## monoclinic ordered Ta₀.₇₅Nb₀.₂₅N (#15)
DFT-PBEsol results
volume per atom: 10.5 Å³ per atom

## tetragonal copper indium oxide (#99)
PBEsol+U results
volume per atom: 11.5 Å³ per atom
observed: CuInO2 (R-3m): volume = 13.60 Å³/atom (diffraction)

## tetragonal Sb₂POCl (#129)
DFT (LDA) results
volume per atom: 19.9 Å³ per atom

## tetragonal SrScB₄C₄ (#83)
DFT-PBEsol results
volume per atom: 10.2 Å³ per atom

## monoclinic ordered NiSi₀.₂₅Ge₀.₇₅ (#6), ε_biax = -2.4% in the (100) plane
DFT-PBEsol results
volume per atom: 12.5 Å³ per atom

## tetragonal YRu₂P₂ (#139)
PET-OMAD-S (machine-learned potential) results
volume per atom: 15.2 Å³ per atom

## D03 Fe₃Ga (#225)
DFT-PBE results
volume per atom: 11.9 Å³ per atom
observed: Fe3Ga (Pm-3m): volume = 12.45 Å³/atom (diffraction)

## MgCdSn2O4 (P3m1)
SevenNet-0 (machine-learned potential) results
volume per atom: 17.1 Å³ per atom

## B2 PtAl (Pm-3m), +1.5% biaxial strain in the (001) plane
DFT-PBE results
volume per atom: 14.8 Å³ per atom

## trigonal ScGaAl₂O₆ (#164)
DFT-r2SCAN results
volume per atom: 9.9 Å³ per atom

## monoclinic ordered Cd₀.₆₂₅Hg₀.₃₇₅Te (#6), Pm chemical order, 54% hetero-pairs
Stillinger-Weber (force field) results
volume per atom: 33.9 Å³ per atom

## rock-salt scandium nitride, ε_biax = +3% in the (111) plane
DFT-r2SCAN results
volume per atom: 12.0 Å³ per atom
observed: unstrained ScN (Fm-3m): volume = 11.39 Å³/atom (diffraction)

## trigonal Cu₂MgHfO₄ (#164)
MACE-MPA-0 (machine-learned potential) results
volume per atom: 13.2 Å³ per atom

## ScCu2GaO4 (P-3m1)
DFT-PBEsol results
volume per atom: 11.8 Å³ per atom

## cubic LiBiHfTiO₆ (#216), pressure: 9 GPa
PET-OMat-S (machine-learned potential) results
volume per atom: 12.1 Å³ per atom

## orthorhombic Ti₃NiSi₄ (#26)
DFT (LDA) results
volume per atom: 13.6 Å³ per atom

## tetragonal Ca₂TiMnO₆ (#123)
MACE-MPA-0 (machine-learned potential) results
remark: not the ground state
volume per atom: 11.4 Å³ per atom

## hexagonal NbAl₅ (#182)
DFT-r2SCAN results
volume per atom: 16.0 Å³ per atom

## tetragonal niobium phosphide (#109), ε_biax = -2% in the (001) plane
MS2 results
volume per atom: 15.5 Å³ per atom

## Ge2Si (Imma)
DFT-PBEsol results
volume per atom: 21.8 Å³ per atom

## monoclinic lithium niobate (#12), ε_biax = +0.5% in the (001) plane
PET-OMat-S (machine-learned potential) results
volume per atom: 13.2 Å³ per atom
observed: unstrained LiNbO3 (R3c): volume = 10.62 Å³/atom (293 K, diffraction)

## FePd (R-3m)
EAM (force field) results
volume per atom: 13.3 Å³ per atom

## tetragonal ordered ReW₀.₅Mo₀.₅O₆ (#99)
CHGNet 0.3.0 (machine-learned potential) results
volume per atom: 14.0 Å³ per atom

## La2TiGaO6 (P4/mmm), at 5 GPa
CHGNet 0.3.0 (machine-learned potential) results
volume per atom: 11.9 Å³ per atom